Calculated properties

Q: What does PBEsol give for tetragonal Hf4PtCu in P4/mmm (remark: without LO-TO splitting)?
A: The highest-frequency Γ mode without LO–TO splitting is 174 cm^-1.

Task: estimate the PBEsol result for tetragonal TaHfW3 in I4mm (remark: without LO-TO splitting).
Answer: highest-frequency Γ mode without LO–TO splitting 198 cm^-1

Task: estimate the PBEsol result for Sr2CdO3 in Imm2 (+2.4% biaxial strain in the (001) plane) (remark: without LO-TO splitting).
Answer: highest-frequency Γ mode without LO–TO splitting 450 cm^-1

Q: What does r2SCAN give for rhombohedral Tl3AsSe3 (thallium arsenic selenide) in R3m (remark: without LO-TO splitting)?
A: The highest-frequency Γ mode without LO–TO splitting is 243 cm^-1.

Task: estimate the SevenNet-0 (machine-learned potential) result for tetragonal K2BiOF5 in I4mm (remark: without LO-TO splitting).
Answer: highest-frequency Γ mode without LO–TO splitting 621 cm^-1

Task: estimate the PET-OMat-S (machine-learned potential) result for rhombohedral HfTiCN in R3m (at 7.5 GPa) (remark: without LO-TO splitting).
Answer: highest-frequency Γ mode without LO–TO splitting 692 cm^-1

Task: estimate the PET-OMat-S+D3(BJ) (machine-learned potential) result for AgLaTe2 in R-3m (remark: without LO-TO splitting).
Answer: highest-frequency Γ mode without LO–TO splitting 124 cm^-1

Task: estimate the HSE06 result for tetragonal LuOsSi3 in I4mm (remark: without LO-TO splitting).
Answer: highest-frequency Γ mode without LO–TO splitting 448 cm^-1

Task: estimate the PBEsol result for rhombohedral Cs4BeAs2 in R-3m (remark: without LO-TO splitting).
Answer: highest-frequency Γ mode without LO–TO splitting 768 cm^-1

Task: estimate the HSE06 result for hexagonal V3ZnC2 in P63/mmc (remark: without LO-TO splitting).
Answer: highest-frequency Γ mode without LO–TO splitting 718 cm^-1

Q: What does PBEsol give for chalcostibite copper antimony disulfide ((100) plane strained biaxially by +2.4%) (remark: without LO-TO splitting)?
A: The highest-frequency Γ mode without LO–TO splitting is 323 cm^-1.
As measured, CuSbS2 (chalcostibite, Pnma) has a highest zone-centre phonon of 335 cm⁻¹ (film, Raman).

Task: estimate the r2SCAN result for trigonal Cd3S2Te in P3m1 (remark: without LO-TO splitting).
Answer: highest-frequency Γ mode without LO–TO splitting 288 cm^-1

Q: What does PET-MAD-S 1.6 (machine-learned potential) give for FrNa2AsTe4 in I-42m (remark: without LO-TO splitting)?
A: The highest-frequency Γ mode without LO–TO splitting is 226 cm^-1.

Q: What does PET-OMAD-S (machine-learned potential) give for Mg3Hg2O5 in Immm (remark: without LO-TO splitting)?
A: The highest-frequency Γ mode without LO–TO splitting is 569 cm^-1.

Q: What does r2SCAN give for monoclinic In3GaPSb3 in Pm ([001], [010] shear strain component = +4.5%) (remark: without LO-TO splitting)?
A: The highest-frequency Γ mode without LO–TO splitting is 284 cm^-1.

Q: What does PET-MAD-S 1.6 (machine-learned potential) give for GaAl3Sb3As in Pmm2 (remark: without LO-TO splitting)?
A: The highest-frequency Γ mode without LO–TO splitting is 345 cm^-1.